Simulation summary

formula, space group, system, lab value, theory, result
tetragonal K2MgSnTe4, I-42m, "point defect Ca_{K}, sublattice concentration 1/8", -, r2SCAN meta-GGA, lattice constant a 8.590 Å; c 7.351 Å; average distance from the dopant site to its 10 nearest neighbors 3.587 Å; relative variation of the volume per atom -2.921 %
trigonal Al6P3AsSb2, P3m1, "point defect Si_{Al} (site 4 of 6), sublattice concentration 1/18", -, r2SCAN meta-GGA, lattice constant a 4.051 Å; c 19.93 Å; average distance from the dopant site to its 4 nearest neighbors 2.488 Å; relative variation of the volume per atom -0.289 %
tetragonal Nb2Ni9Cu, P4/mmm, "point defect W_{Nb}, sublattice concentration 1/8", -, r2SCAN meta-GGA, lattice constant a 3.607 Å; c 10.66 Å; average distance from the dopant site to its 12 nearest neighbors 2.525 Å; relative variation of the volume per atom -0.304 %
orthorhombic ordered ZnSe0.125Te0.875, Pmm2, -, -, r2SCAN meta-GGA, lattice constant a 4.287 Å; lattice parameter b 8.578 Å; c 12.09 Å; calculated density 5.586 g cm⁻³; mean nearest-neighbour distance 2.598 Å; Zn–neighbour distance averaged over the 4 closest atoms 2.624 Å
trigonal PtPd2Te3Se3, P3m1, -, -, r2SCAN meta-GGA, lattice constant a 3.922 Å; c 15.40 Å
AlB2-type HfB2, P6/mmm, -, "a = 3.142, c = 3.476 Å, density = 11.2 g/cm³ (hexagonal, theoretical density)", r2SCAN meta-GGA, lattice constant a 3.136 Å; c 3.481 Å; calculated density 11.21 g cm⁻³; mean nearest-neighbour distance 2.044 Å; shortest interatomic distance 1.810 Å
trigonal MgScGa, P31m, -, -, r2SCAN meta-GGA, lattice constant a 6.985 Å; c 4.236 Å
pyrochlore Gd2Sn2O7, -, "point defect Se_{O} (next to 4 Gd), sublattice concentration 1/28", -, DFT (PBEsol), lattice constant a 10.62 Å; average distance from the dopant site to its 4 nearest neighbors 2.593 Å; relative variation of the volume per atom 4.726 %